formula  symmetry  case  theory  remark  volume [Å³/atom]  observed
ordered Mg0.25Cd0.5Hg0.25Te  Cm  -  PBEsol  -  33.9  -
Pd  Fm-3m  at 7.5 GPa  GFN1-xTB (tight binding)  -  15.1  Pd (Fm-3m) at ambient pressure: volume = 14.71 Å³/atom (diffraction)
AlB3N4  Imm2  -  LDA  -  10.0  -
ordered Na2AuSb0.5As0.5  Amm2  (100) biaxial strain, ε = +1.5%  PET-OMAD-S (machine-learned potential)  -  24.1  -
Ta4NbMo3C4  Pm  -  PBEsol  -  13.1  -
MgAgCu  Imma  -  PBEsol  -  16.3  -
FeSi-type PtAl  -  -  r2SCAN+SOC  -  14.5  -
Ge2HfN4  Pm  (010) biaxial strain, ε = +4.5%  PET-OMAD-S (machine-learned potential)  -  14.7  -
Mn2AuIn  P4/mmm  (110) biaxial strain, ε = +1%  PBE  -  17.5  -
InGa7Se7S  P3m1  -1% uniaxial strain along [11-20]  SevenNet-0+D3(BJ) (machine-learned potential)  -  24.9  -
MgPbHfTiO6  F-43m  -  MACE-MPA-0+D3(BJ) (machine-learned potential)  -  12.7  -
Ni2InSb  Pmn21  -4.5% uniaxial deformation along [001]  LDA  -  15.5  -
Pb4SnS3Te2  I4mm  -  PET-OMat-S (machine-learned potential)  -  30.0  -
GaB3As4  Pmm2  -  SevenNet-0 (machine-learned potential)  -  15.8  -
Pb6S5Se  C2/m  -  r2SCAN  -  27.1  -
body-centered tetragonal indium  -  -  r2SCAN  doubtful: it relaxed to a cell whose proportions differ from the given one's by over 8%  26.6  volume = 26.02 Å³/atom (diffraction)
W3ReS8  P-6m2  1.5 GPa  GFN1-xTB (tight binding)  doubtful: it relaxed to a cell whose proportions differ from the given one's by over 8%  16.8  -
KSbN2O8  R-3  (0001) biaxial strain, ε = -3%  PBE  -  12.0  -
B27 titanium monosilicide  -  +1% uniaxial deformation along [100]  PET-OMat-S (machine-learned potential)  -  15.0  -
HfSnO4  I41/a  8 GPa  PBEsol  -  10.8  -
MnFe2  P-3m1  (0001) biaxial strain, ε = -1.5%  MEAM (force field)  -  11.7  -
MgZn5O6  R3  4 GPa  optB88-vdW  -  11.9  -
TiPb2C3  P3m1  -  PBE  -  17.2  -
LaHfNO2  I212121  -  MACE-MPA-0 (machine-learned potential)  -  14.0  -